Simulation summary

HSE gives orthorhombic WPt2 (space group Immm) a N(E) within ~0.2 eV of EF of 0.431 states/eV per atom and a mean Fermi velocity ⟨vF⟩ of 6.838 10⁵ m/s.
When Cd0.5Zn0.5S0.5Se0.5 (wurtzite, P63mc) is measured, the band gap is 2.43 eV (film, 300 K, optical transmission). PBEsol+D3(BJ) predicts that monoclinic CdZnSSe (space group Cm) has a calculated band gap of 0.85 eV.